DFT results

## MoRuN2 (molybdenum ruthenium nitride) in P63/mmc, #194
PET-OMat-S (machine-learned potential) results
volume per atom: 10 Å3/atom

## Nb3In in Pm-3n
DFT-r2SCAN results
volume per atom: 19 Å3/atom
expt.: volume 18.64 Å³/atom (diffraction)

## In2SiGeO7 in Imma, #74
DFT-r2SCAN results
volume per atom: 10 Å3/atom

## ScVNi3N5 (scandium vanadium nickel nitride) in Amm2, #38
MACE-MPA-0 (machine-learned potential) results
volume per atom: 14 Å3/atom